Calculated properties

When Sn₂CrF₆ [P-1] is calculated with r²SCAN+U+rVV10, the formation energy is -2.46 eV/atom.
When C11H5N3O4 [P-1] is calculated with DFT (r2SCAN), the non-SOC r2SCAN band gap is 1.66 eV.
We ran DFT (r2SCAN) on olivine-type GdNaGeO₄ and found that its antiferromagnetic-to-paramagnetic transition temperature is 0.58 K, its mean-field transition temperature T_MF is 0.86 K, its Curie–Weiss temperature is -0.99 K, its energy span of the magnon dispersion is 0.067 meV, its maximum magnon velocity v_max is 0.031 km/s and its lowest spin-wave speed c_min is 0.02 km/s.
We ran DFT (r2SCAN) on NiZr₂ [C2/m] and found that its interband contribution to ε_2 at 0.5 eV is 71, its interband contribution to ε_2 at 0.75 eV is 53, its interband contribution to ε_2 at 1 eV is 41, its interband contribution to ε_2 at 1.25 eV is 35, its interband contribution to ε_2 at 1.5 eV is 35 and its interband contribution to ε_2 at 2 eV is 25.
We ran hybrid DFT (HSE06) on CaBa₂Si₄B₂O₁₄ [I-42m] and found that its calculated min. direct gap is 6.72 eV and its bandgap calculated with spin–orbit coupling (SOC) is 6.68 eV.
We ran r²SCAN+rVV10 on C₁₆H₁₄MnN₃O₄ [P-1] and found that its formation energy is -0.24 eV/atom.
We ran r²SCAN+rVV10 on TaAuTe₅ [Cmcm] and found that its density of states at the Fermi energy including spin-orbit interaction is 0.28 per eV per atom.
When zinc orthovanadate [C2/c] is calculated with DFT (r2SCAN), the m*_DOS (electrons) is 4.1 m₀, the effective density of states at the conduction band edge at 300 K is 2.1e+20 cm⁻³, the energy difference between the first and second conduction bands is 0.03 eV, the m_h* is 4.6 m₀, the density-of-states mass m_d* for holes is 4.8 m₀ and the N_v at 300 K is 2.6e+20 cm⁻³.
We ran DFT (r2SCAN) on Rh₈La₄P₉ [Cmcm] and found that its cell volume per atom is 17.1 Å³ per atom. When it is measured, the volume is 16.94 Å³/atom (293 K, diffraction).
When ZnLa₅Te₄ [I4/m] is calculated with r²SCAN+rVV10, the formation energy is -1.53 eV/atom.
When Mg₈La [I4/mmm] is calculated with DFT (r2SCAN), the cell volume per atom is 24.9 Å³ per atom.
When AlGaCuIr [Cmme] is calculated with DFT (r2SCAN), the absolute value of the nuclear quadrupole coupling constant of gallium is 31.2 MHz, the maximum gallium nuclear quadrupole resonance (NQR) frequency is 15.9 MHz, the electric field gradient V_zz at Al is 2.40 ×10²¹ V/m², the electric field gradient asymmetry η at the aluminum nucleus is 0.16, the absolute value of the nuclear quadrupole coupling constant of aluminum is 8.51 MHz and the maximum aluminum nuclear quadrupole resonance (NQR) frequency is 2.54 MHz.
We ran DFT (r2SCAN) on Au₂Cu₃Pd₄ [C2/m] and found that its volume-normalized absorption cross section of a small nanosphere in water (400–700 nm) is 20 μm²/μm³ and its volume-normalized absorption cross section of a small nanosphere in water (700–1350 nm) is 4.4 μm²/μm³.
We ran r²SCAN+U on CmTiO₃ [Pnma] and found that its total magnetization is 6 μB per formula unit and its magnetisation μ_0M is 1.15 T.
When IrLa₄S₃ [I4/mmm] is calculated with r²SCAN+rVV10, the shear elastic modulus is 33.3 GPa, the elastic modulus is 86.4 GPa, the Poisson's ratio ν is 0.30, the crystallographic density D_x is 6.74 g/cm3, the incompressibility K is 68.5 GPa and the universal anisotropy is 0.45.
When HfScY₂N₄ [P2/m] is calculated with DFT (r2SCAN), the single-crystal elastic constant C44 is 161 GPa, the single-crystal elastic constant C55 is 159 GPa, the single-crystal elastic constant C66 is 150 GPa, the single-crystal elastic constant C15 is -5.3 GPa, the single-crystal elastic constant C25 is 4.2 GPa and the single-crystal elastic constant C35 is -2.1 GPa.
We ran DFT (r2SCAN) on Rh₂Ni [Immm] and found that its Curie–Weiss temperature is 359 K.
We ran DFT (r2SCAN) on Ti2Te [Cmcm] and found that its electric field gradient V_zz at Te is 9.14 ×10²¹ V/m² and its electric field gradient asymmetry η at the tellurium nucleus is 0.48.
We ran r²SCAN+rVV10 on PuTlRbSe₃ [P2₁/m] and found that its formation energy is -1.31 eV/atom.
We ran DFT (r2SCAN) on Nb₂Ta₂Ti₃ [C2/m] and found that its single-crystal elastic constant C44 is 57.0 GPa, its single-crystal elastic constant C55 is 41.0 GPa, its single-crystal elastic constant C66 is 47.8 GPa, its single-crystal elastic constant C15 is -1.8 GPa, its single-crystal elastic constant C25 is 0.7 GPa and its single-crystal elastic constant C35 is 2.7 GPa.
We ran r²SCAN+U on MnK₂Si₄O₁₀ [P-1] and found that its electron effective mass m* is 0.52 m₀.
We ran r²SCAN+U on WNpRbO₆ [Imma] and found that its electric field gradient V_zz at Rb is -0.26 ×10²¹ V/m², its electric field gradient asymmetry η at the rubidium nucleus is 0.53, its absolute value of the nuclear quadrupole coupling constant of rubidium is 0.851 MHz, its maximum rubidium nuclear quadrupole resonance (NQR) frequency is 0.445 MHz, its electric field gradient V_zz at W is 9.22 ×10²¹ V/m² and its electric field gradient asymmetry η at the tungsten nucleus is 0.02.
When CdCs₂H₂Br₆ [C2/m] is calculated with r²SCAN+rVV10, the energy separation ΔE to the next valence band is 0.27 eV.
We ran hybrid DFT (HSE06) on BaHo4Si5O17 [P21/m] (remark: 4f levels left out) and found that its calculated bandgap is 6.62 eV.